Computed values

Within PET-OMat-S (machine-learned potential), Co₄Ni (#71) (+2.4% biaxial (100) strain at constant perpendicular cell length) (remark: without LO-TO splitting) is found to have a top zone-centre optical mode of 213 cm⁻¹. Within HSE06, CrSn₄ (#229) is found to have a ΔEf of 0.2 eV per atom. Fr₂CdH₄ (#139) was studied in r2SCAN+SOC, where its ΔEf equals -0.1 eV per atom. Within HSE06, HfGe2 (Cmcm) (+0.75% biaxial strain in the (001) plane) is found to have a mean atomic volume of 18 A^3/atom. As measured, unstrained HfGe2 (Cmcm) has a volume of 18.03 Å³/atom (diffraction). Sr₂Ca₂Mg₂P₂BiSb (#8) was studied in OFR2, where its ΔEf equals -1.0 eV per atom. Sc₃InS₆ (#146) was studied in evGW@r2SCAN, where its calculated Eg (direct) equals 3.741 eV. Within PET-OMat-S (machine-learned potential), Ti₄NiCu (#123) is found to have a G_VRH of 53.08 GPa, a Young's modulus E in the Hill approximation of 139.8 GPa, a stiffness matrix element C11 of 199.6 GPa, a stiffness matrix element C12 of 74.78 GPa, a stiffness matrix element C13 of 112.3 GPa and a stiffness matrix element C33 of 150.1 GPa. Within rVV10, ZrOHI (#166) is found to have a lowest zone-center optical phonon frequency (negative if imaginary) of 53.37 cm⁻¹. Within revTPSS, GeSn₂ (#156) (+3% uniaxial strain parallel to [0001]) is found to have an electronic density of states near the Fermi level (within about 0.4 eV) of 0.156 states/eV per atom. MgInAlO4 (R3m) (+1% uniaxial strain along [0001]) was studied in MACE-MPA-0 (machine-learned potential), where its energy relative to the unstrained structure equals 0.703 meV per atom and its uniaxial tensile stress (negative in compression) equals 1.961 GPa. Within LDA, SrLaCu₂Sb₂ (#164) is found to have a mean atomic volume of 24 A^3/atom. Within r2SCAN, K₂CaCl₄ (#12) is found to have a mean atomic volume of 29 A^3/atom.